DFT-r2SCAN predicts that tetragonal VMoC (I$\bar{4}$m2) has an atomic volume of 11.8 Å³ per atom. r²SCAN+rVV10 predicts that cubic ZrIr$_2$Zn (Fm$\bar{3}$m) has an atomic volume of 15.6 Å³ per atom. DFT-PBEsol predicts that α-AlF3 (R-3c) (-3% biaxial strain in the (0001) plane) has an atomic volume of 10.5 Å³ per atom. As measured, unstrained AlF3 (R-3c) has a volume of 10.92 Å³/atom (diffraction). PET-MAD-S 1.6+D3(BJ) (machine-learned potential) predicts that wurtzite AlN (-1.5% equibiaxial strain in (0001)) has an atomic volume of 10.1 Å³ per atom. Experimentally, unstrained AlN (P63mc) has a volume of 10.43 Å³/atom (diffraction). DFT-PBEsol predicts that cubic BaF2 (Fm-3m) has an atomic volume of 19.2 Å³ per atom. As measured, it has a volume of 19.86 Å³/atom (diffraction). PET-OMat-S (machine-learned potential) gives orthorhombic GaAlPSb (Pmm2) an atomic volume of 25.2 Å³ per atom. DFT-PBEsol gives tetragonal ordered Zr$_{0.5}$Ti$_{0.5}$O$_2$ (I4$_1$/amd) an atomic volume of 12.2 Å³ per atom. PET-MAD-S 1.6 (machine-learned potential) gives B2 IrAl (under 6 GPa pressure) an atomic volume of 13.1 Å³ per atom.